Computed values

[PBEsol] (100)-oriented MgHg2 surface (space group I4/mmm), 9.8 Å film (remark: doubtful): D(E) averaged from about 0.2 eV below to about 0.2 eV above EF = 0.435 states/eV per atom
[PBE] (10-11)-oriented Mn4Cu surface (space group R-3m), 8.5 Å film (remark: doubtful): D(E) averaged from about 0.2 eV below to about 0.2 eV above EF = 1.245 states/eV per atom
[RPBE] WMoGeSi3 (space group Amm2) (remark: doubtful): D(E) averaged from about 0.2 eV below to about 0.2 eV above EF = 0.097 states/eV per atom
[PBE] (001)-oriented fcc metallic silver surface, 10.1 Å film: D(E) averaged from about 0.2 eV below to about 0.2 eV above EF = 0.262 states/eV per atom
[PBE+D3(BJ)] ZrSeTe (space group P-3m1): D(E) averaged from about 0.2 eV below to about 0.2 eV above EF = 0.257 states/eV per atom
[r²SCAN] Janus PtSSe (space group P3m1) (remark: doubtful): D(E) averaged from about 0.2 eV below to about 0.2 eV above EF = 0.115 states/eV per atom
[PBE] (100)-oriented TiCuAl4 surface (space group P4/nmm), 8.0 Å film: D(E) averaged from about 0.2 eV below to about 0.2 eV above EF = 0.517 states/eV per atom
[PBE+D3(BJ)] Hf2VSe6 (space group C2/m), sheet, 1 layer: D(E) averaged from about 0.2 eV below to about 0.2 eV above EF = 0.500 states/eV per atom, spin polarization near the Fermi level = 81.44 %, largest atomic spin magnetic moment = 1.232 Bohr magnetons
[PW91] (100)-oriented Sc2Ni2Sn surface (space group P4/mbm), 3.6 Å film: D(E) averaged from about 0.2 eV below to about 0.2 eV above EF = 0.750 states/eV per atom
[LDA] (010)-oriented IrAgTe4 surface (space group P21/c), 9.9 Å film: D(E) averaged from about 0.2 eV below to about 0.2 eV above EF = 0.310 states/eV per atom
[LDA] ordered PtGe0.5Si0.5, (100) film, about 7 Å thick ({110} on the underlying tetragonal axes), with Zr for the outermost Ge: D(E) averaged from about 0.2 eV below to about 0.2 eV above EF = 0.416 states/eV per atom
[PBE] (001)-oriented AuCuSn2 surface (space group Pnnm), 8.7 Å film: D(E) averaged from about 0.2 eV below to about 0.2 eV above EF = 0.376 states/eV per atom
[PBE] TaWMo (space group Fmm2): D(E) averaged from about 0.2 eV below to about 0.2 eV above EF = 0.490 states/eV per atom, mean magnitude of the group velocity on the Fermi surface = 7.353 10⁵ m/s
[r²SCAN] (100)-oriented Pt5PdSi3 surface (space group C2), 6.1 Å film: D(E) averaged from about 0.2 eV below to about 0.2 eV above EF = 0.270 states/eV per atom
[r2SCAN+rVV10] (100)-oriented rutile iridium(IV) oxide surface, 6.8 Å film: D(E) averaged from about 0.2 eV below to about 0.2 eV above EF = 0.712 states/eV per atom
[LDA] (10-10)-oriented Pt2Al3 surface (space group P-3m1), 3.6 Å film: D(E) averaged from about 0.2 eV below to about 0.2 eV above EF = 0.605 states/eV per atom
[PBEsol] MnPtSb (space group F-43m): D(E) averaged from about 0.2 eV below to about 0.2 eV above EF = 0.263 states/eV per atom, mean magnitude of the group velocity on the Fermi surface = 7.795 10⁵ m/s, spin polarization near the Fermi level = 84.74 %, largest atomic spin magnetic moment = 3.796 Bohr magnetons; vs experiment: ordered moment 4.02 μB (for Mn, XMCD sum rules)
[PBEsol] (010)-oriented MoPAs surface (space group Cmc21), 5.8 Å film: D(E) averaged from about 0.2 eV below to about 0.2 eV above EF = 0.823 states/eV per atom
[PBE+D3(BJ)] (100)-oriented orthorhombic copper germanium selenide surface (space group Imm2), 6.0 Å film: D(E) averaged from about 0.2 eV below to about 0.2 eV above EF = 0.383 states/eV per atom
[PW91] Cu2Al3 (space group P-3m1): D(E) averaged from about 0.2 eV below to about 0.2 eV above EF = 0.256 states/eV per atom
[LDA] NiSb2 (space group Pnnm): D(E) averaged from about 0.2 eV below to about 0.2 eV above EF = 0.408 states/eV per atom
[PBE] nickel, (111) film, about 10 Å thick, with Au for the outermost Ni: D(E) averaged from about 0.2 eV below to about 0.2 eV above EF = 1.198 states/eV per atom, spin polarization near the Fermi level = -73.82 %, largest atomic spin magnetic moment = 0.740 Bohr magnetons
[PBE] W (space group Pm-3n), (111) surface, 5.5 Å film: D(E) averaged from about 0.2 eV below to about 0.2 eV above EF = 1.069 states/eV per atom
[r²SCAN] (111)-oriented L12 MnPt3 surface, 6.8 Å film: D(E) averaged from about 0.2 eV below to about 0.2 eV above EF = 0.829 states/eV per atom, spin polarization near the Fermi level = -15.33 %, largest atomic spin magnetic moment = 4.302 Bohr magnetons
[PBEsol] TiHfCN (space group R3m): D(E) averaged from about 0.2 eV below to about 0.2 eV above EF = 0.296 states/eV per atom, mean magnitude of the group velocity on the Fermi surface = 6.715 10⁵ m/s
[RPBE] (010)-oriented Fe3Co2Ni surface (space group Cmmm), 17.5 Å film: D(E) averaged from about 0.2 eV below to about 0.2 eV above EF = 0.909 states/eV per atom, spin polarization near the Fermi level = -70.64 %, largest atomic spin magnetic moment = 3.022 Bohr magnetons
[LDA] AuSn2 (space group Fm-3m), (111) surface, 7.7 Å film (remark: doubtful): D(E) averaged from about 0.2 eV below to about 0.2 eV above EF = 0.431 states/eV per atom
[PBEsol] (100)-oriented LaNi2Si2 surface (space group I4/mmm), 4.1 Å film (remark: doubtful): D(E) averaged from about 0.2 eV below to about 0.2 eV above EF = 0.829 states/eV per atom
[PBE] AgSe, (110) film, about 10 Å thick, with Te for the outermost Se: D(E) averaged from about 0.2 eV below to about 0.2 eV above EF = 0.872 states/eV per atom
[PBEsol] RuCuAl4 (space group I422), (100) surface, 5.9 Å film: D(E) averaged from about 0.2 eV below to about 0.2 eV above EF = 0.705 states/eV per atom
[PBEsol] Fe3CoPdNi (space group Cm): D(E) averaged from about 0.2 eV below to about 0.2 eV above EF = 0.836 states/eV per atom, spin polarization near the Fermi level = -56.61 %, largest atomic spin magnetic moment = 2.688 Bohr magnetons
[optB88-vdW] (11-20)-oriented ordered Zr0.5Ti0.5N surface (space group R-3m), 9.4 Å film (remark: doubtful): D(E) averaged from about 0.2 eV below to about 0.2 eV above EF = 0.359 states/eV per atom